PtPdSi₂ (space group P2₁/m), -3% biaxial strain in the (010) plane, other dimensions held; PBEsol (remark: without LO-TO splitting); top zone-centre optical mode 424 1/cm
YGaN₂ (space group P3m1); r2SCAN (remark: without LO-TO splitting); top zone-centre optical mode 645 1/cm
NbTi₃Si₄ (space group Pmmm); PET-OMAD-S (machine-learned potential) (remark: without LO-TO splitting); top zone-centre optical mode 390 1/cm
AuGaO₃ (space group C2/c); SevenNet-l3i5 (machine-learned potential) (remark: without LO-TO splitting); top zone-centre optical mode 600 1/cm
Mg₄SeTe₃ (space group P3m1), +1% biaxial strain in the (0001) plane, other dimensions held; PBE (remark: without LO-TO splitting); top zone-centre optical mode 288 1/cm
InCl (space group Cmcm), +1.2% uniaxial strain along [010]; PBEsol (remark: without LO-TO splitting); top zone-centre optical mode 129 1/cm
Al₃NP₂ (space group P3m1), +3% biaxial strain in the (0001) plane; r2SCAN (remark: without LO-TO splitting); top zone-centre optical mode 690 1/cm
RbNaH₂O₂ (space group Pm), -3% uniaxial strain along [001]; PBEsol (remark: without LO-TO splitting); top zone-centre optical mode 3714 1/cm
Mg₂PdZn (space group P4/mmm); PBE (remark: without LO-TO splitting); top zone-centre optical mode 301 1/cm
Sn₂BiTaO₆ (space group R3̄); PBEsol (remark: without LO-TO splitting); top zone-centre optical mode 732 1/cm
PbZnSSe (space group R3m); MACE-MPA-0 (machine-learned potential) (remark: without LO-TO splitting); top zone-centre optical mode 257 1/cm
AlB₅N₄Sb₂ (space group Cm); PET-OMAD-S (machine-learned potential) (remark: without LO-TO splitting); top zone-centre optical mode 1332 1/cm
Pd₂GeIn (space group C222); SevenNet-l3i5 (machine-learned potential) (remark: without LO-TO splitting); top zone-centre optical mode 195 1/cm
HfSn2SiO8 (space group Cmmm), +3% biaxial strain in the (001) plane, other dimensions held; PBEsol (remark: without LO-TO splitting); top zone-centre optical mode 728 1/cm
Rh₂S₃ (space group R3̄c), at 3 GPa; vdW-DF (remark: without LO-TO splitting); top zone-centre optical mode 408 1/cm
SnSiC₂ (space group P4̄m2), +3% biaxial strain in the (110) plane; PBE (remark: without LO-TO splitting); top zone-centre optical mode 651 1/cm
TiNbVN₃ (space group Imm2); SevenNet-l3i5 (machine-learned potential) (remark: without LO-TO splitting); top zone-centre optical mode 575 1/cm
high quartz (SiO₂), +1.5% biaxial strain in the (0001) plane; PBEsol (remark: without LO-TO splitting); top zone-centre optical mode 1163 1/cm [measured: unstrained SiO2 (rutile (stishovite), P42/mnm): highest zone-centre phonon 967 cm⁻¹ (Raman scattering)]
TaNbP2 (space group Imm2), +0.5% uniaxial strain along [100]; PBE (remark: doubtful: the k-mesh, or the interpolation on it, may be too coarse; without LO-TO splitting); top zone-centre optical mode 392 1/cm
Cd₂AuAg (space group Fm3̄m); PBE (remark: without LO-TO splitting); top zone-centre optical mode 119 1/cm
TiRuO₄ (space group P4̄2₁m), +1% uniaxial strain along [001]; PBE (remark: without LO-TO splitting); top zone-centre optical mode 703 1/cm
CuSn₂ (space group I4/mmm); PBE+D3(BJ) (remark: without LO-TO splitting); top zone-centre optical mode 134 1/cm
Al₂AsN (space group P4/mmm), -1.5% uniaxial strain along [100]; r2SCAN (remark: without LO-TO splitting); top zone-centre optical mode 491 1/cm
SrGa2 (space group P6/mmm), -1.5% uniaxial strain along [1-100]; r2SCAN (remark: without LO-TO splitting); top zone-centre optical mode 233 1/cm
Al₂PAs (space group P4̄m2); PBE (remark: without LO-TO splitting); top zone-centre optical mode 403 1/cm
Sn₂PbSeTe₂ (space group P3m1); PBE (remark: without LO-TO splitting); top zone-centre optical mode 139 1/cm
corundum-type In₂O₃ (space group R3̄c); PET-MAD-S 1.6 (machine-learned potential) (remark: without LO-TO splitting); top zone-centre optical mode 611 1/cm [measured: highest zone-centre phonon 590 cm⁻¹ (the highest Raman-active mode, of Eg symmetry, at room temperature, by Raman scattering, on a powder)]
rutile WO₂ (space group P4₂/mnm); LDA (remark: without LO-TO splitting); top zone-centre optical mode 776 1/cm
LiSbOTe (space group R3m); SevenNet-l3i5 (machine-learned potential) (remark: without LO-TO splitting); top zone-centre optical mode 308 1/cm
HfRhSiP (space group P4/nmm); PET-OMAD-S (machine-learned potential) (remark: without LO-TO splitting); top zone-centre optical mode 337 1/cm
GeBiSbTe4 (space group I-4m2); LDA (remark: without LO-TO splitting); top zone-centre optical mode 111 1/cm
zinc-blende GaAs (space group F-43m); PET-OMAD-S (machine-learned potential) (remark: without LO-TO splitting); top zone-centre optical mode 255 1/cm [measured: highest zone-centre phonon 268.2 cm⁻¹ (far-infrared ellipsometry)]